Calculated properties

LiBiO<sub>2</sub> (C2/c) by HSE06 => computed E<sub>g</sub> 2.4 eV
TiTaPtAl5 (Pmm2) by r²SCAN+rVV10 => density of states N(E) averaged over approximately E<sub>F</sub> ± 0.2 eV 0.456 states/eV per atom
In<sub>4</sub>Ga<sub>2</sub>P<sub>3</sub>As<sub>3</sub> (P3m1) by PBEsol => volume per atom 25 A^3/atom
CdSe (P3<sub>1</sub>21) by PBEsol (remark: doubtful: the cell may not be fully relaxed) => density of states N(E) averaged over approximately E<sub>F</sub> ± 0.2 eV 0.012 states/eV per atom
FeRhCoSi (F-43m) by HSE06 (remark: doubtful: the cell is unstable against strain in DFT) => speed of sound (longitudinal, polycrystalline) 6.470 km/s, S-wave velocity of the polycrystalline material 3.482 km/s, Debye temperature from elastic constants 500.5 K
AgZnVO<sub>4</sub> (I-4) by PBEsol => computed E<sub>g</sub> 2.0 eV
K<sub>2</sub>NaH<sub>2</sub>F (Cm), +2.4% biaxial strain in the (001) plane, other dimensions held by HSE06 => computed lowest direct band-gap energy E<sub>dir</sub> 4.460 eV
LaZrNi<sub>2</sub>Ge<sub>2</sub> (P-3m1) by MACE-MPA-0 (machine-learned potential) => compression modulus 101 GPa
ZnIr<sub>2</sub>Se<sub>4</sub> (Fd-3m) by r²SCAN => volume per atom 21 A^3/atom
Li2TiO3 (Cmmm) by r²SCAN => volume per atom 9 A^3/atom [measured: Li2TiO3 (C2/c): volume = 8.86 Å³/atom (diffraction)]
CsBe<sub>4</sub>P<sub>3</sub> (P4/mmm) by HISS => computed lowest direct band-gap energy E<sub>dir</sub> 1.810 eV
wolframite-type InTaO<sub>4</sub>, +1% biaxial strain in the (001) plane by HSE12s => volume per atom 12 A^3/atom [measured: unstrained InTaO4 (P2/c): volume = 11.98 Å³/atom (diffraction)]
CsRbK2CuAs2 (R3m) by r²SCAN => magnetization M 0.1 μ_B/atom
WIr2Rh (Cmcm) by r²SCAN => formation enthalpy -0.3 eV/atom
Cu<sub>2</sub>HgGeS<sub>2</sub>Te<sub>2</sub> (Fmm2) by HSE06 => lowest Γ-point phonon frequency excluding acoustic modes (imaginary reported as negative) 16.27 cm^-1
NiCu<sub>2</sub>In<sub>4</sub> (R-3m), +3% biaxial strain in the (0001) plane by r²SCAN => volume per atom 20 A^3/atom
FrScO<sub>2</sub> (P6<sub>3</sub>/mmc) by r²SCAN => lowest Γ-point phonon frequency excluding acoustic modes (imaginary reported as negative) 35.14 cm^-1, average high-frequency dielectric constant 4.462, long-wavelength index of refraction (isotropic average) 2.112, Δn (n<sub>e</sub> − n<sub>o</sub>) -0.130
TlSe-type In<sub>0.5</sub>Ga<sub>0.5</sub>Te, +1% biaxial strain in the (110) plane by r²SCAN (remark: without LO-TO splitting) => highest optical phonon frequency at Γ 223 cm^-1
ordered Si<sub>0.5</sub>Ge<sub>0.5</sub>O<sub>2</sub> (P1) by PBEsol => lowest Γ-point phonon frequency excluding acoustic modes (imaginary reported as negative) 61.83 cm^-1
Al<sub>2</sub>SnTe (I-42d) by PBEsol+D3 => computed E<sub>g</sub> 1.0 eV
SrCaZnTeO<sub>6</sub> (Cm) by HSEsol+SOC => CBM effective mass 0.39 m_e
PbAg2Se2 (P-3m1) by r²SCAN => formation enthalpy -0.3 eV/atom
HfNbZn<sub>6</sub> (P4/mmm) by PET-OMat-S (machine-learned potential) (remark: without LO-TO splitting) => highest optical phonon frequency at Γ 217 cm^-1
BaPtNiAs<sub>2</sub> (I-4m2) by PBEsol => formation enthalpy -0.7 eV/atom
Li<sub>2</sub>ZnIn<sub>2</sub>Se<sub>4</sub>S (Cm) by PBEsol => volume per atom 24 A^3/atom
Ti4Mo4C3N (I4mm) by MACE-MPA-0 (machine-learned potential) => formation enthalpy -0.7 eV/atom
Co<sub>2</sub>SiGe<sub>2</sub> (P-3m1) by r²SCAN => volume per atom 13 A^3/atom
Sn4S2SeTe (R3m) by TASK (remark: doubtful: the gap is so narrow that the bands may be crossed or inverted) => computed lowest direct band-gap energy E<sub>dir</sub> 0.029 eV
Ba<sub>2</sub>RhVO<sub>6</sub> (Fm-3m) by PET-OMAD-S (machine-learned potential) => compression modulus 177 GPa
Fe<sub>5</sub>SiAs (P4/mmm) by PBEsol => lowest Γ-point phonon frequency excluding acoustic modes (imaginary reported as negative) 101.9 cm^-1
TiNi<sub>2</sub> (Cmcm), -1% uniaxial strain along [010] by SevenNet-0 (machine-learned potential) => energy relative to the unstrained structure 0.638 meV/atom, σ (uniaxial, tension positive) -1.665 GPa
PbSnO<sub>3</sub> (R-3c) by RPA@r²SCAN (remark: doubtful: it includes the strain energy of another functional's geometry) => formation enthalpy -1.6 eV/atom